{"formula": "theta-aluminium oxide", "sg": "No. 12", "case": "uniaxially strained by -0.8% along [010]", "observed": "unstrained Al2O3 (α (sapphire), R-3c): band gap = 8.8 eV", "xc": "HSE06@PBE", "calculated smallest valence-to-conduction band gap at the same k-point [eV]": 7.080}
{"formula": "thortveitite-type manganous pyrophosphate", "observed": "volume = 11.45 Å³/atom (diffraction)", "xc": "AM05", "mean atomic volume [Å3/atom]": 11.4}
{"formula": "aluminium tantalate (AlTaO4)", "sg": "No. 36", "case": "-1.5% (001) biaxial strain", "xc": "PBEsol", "remark": "doubtful", "average electron effective mass [m_0]": 2.18}
{"formula": "Pt3PdGeSi3", "sg": "No. 6", "case": "+1.6% (001) biaxial strain", "xc": "RPBE", "density of electronic states g(E) within roughly 0.2 eV on either side of the Fermi level [states/eV per atom]": 0.251}
{"formula": "Zn7S4Se3", "sg": "No. 160", "case": "43% unlike-species pairs, R3m ordering", "xc": "SevenNet-0+D3(BJ) (machine-learned potential)", "ΔE relative to the R3m ordered structure (14% unlike pairs) [meV/atom]": 0.633}
{"formula": "fluorite-type nickel disilicide", "observed": "volume = 13.17 Å³/atom (diffraction)", "xc": "PET-OMat-S (machine-learned potential)", "mean atomic volume [Å3/atom]": 13.3}
{"formula": "Ca2Mn2N", "sg": "No. 123", "case": "-1% (001) biaxial strain", "xc": "PBE", "density of electronic states g(E) within roughly 0.4 eV on either side of the Fermi level [states/eV per atom]": 0.785, "ΔE vs. the undeformed cell [meV/atom]": 1.304, "average of the two in-plane principal stresses (tension taken as positive) [GPa]": -1.112}
{"formula": "NbW3Se8", "sg": "No. 44", "case": "+3% [001]/[010] shear strain", "xc": "TPSS", "remark": "doubtful", "density of electronic states g(E) within roughly 0.4 eV on either side of the Fermi level [states/eV per atom]": 0.262}
{"formula": "YSc3InN5", "sg": "No. 8", "xc": "PET-OMAD-S+D3(BJ) (machine-learned potential)", "mean atomic volume [Å3/atom]": 11.8}
{"formula": "wurtzite SiGe", "sg": "No. 186", "case": "+3% (0001) biaxial strain", "xc": "r²SCAN", "strain perpendicular to the (0001) plane [%]": -0.703}
{"formula": "SnZrS2Se2", "sg": "No. 156", "xc": "optB88-vdW", "mean atomic volume [Å3/atom]": 24.6}
{"formula": "Fe3Co2Mn", "sg": "P-3m1", "case": "+0.5% biaxial strain in the (0001) plane", "xc": "MEAM (force field)", "mean atomic volume [Å3/atom]": 11.8}
{"formula": "PtRuNi2Si4", "sg": "Pm", "xc": "PBEsol", "remark": "doubtful: it includes the strain energy of another functional's geometry", "formation energy [eV/atom]": -0.62}
{"formula": "KZnCO3F", "sg": "P-6m2", "xc": "TPSS", "calculated Eg [eV]": 1.82}
{"formula": "WMoSe2Te2", "sg": "No. 156", "case": "uniaxially strained by -2.4% along [1-100]", "xc": "optB88-vdW", "mean atomic volume [Å3/atom]": 24.1}
{"formula": "Mg2Cd2S3Se", "sg": "P3m1", "xc": "SevenNet-l3i5 (machine-learned potential)", "isotropic shear modulus μ (Hill approximation) [GPa]": 16.14, "Young's modulus E in the Hill approximation [GPa]": 43.75, "elastic stiffness c11 [GPa]": 73.74, "elastic stiffness c12 [GPa]": 42.46, "elastic stiffness c13 [GPa]": 35.19, "elastic stiffness c33 [GPa]": 79.53}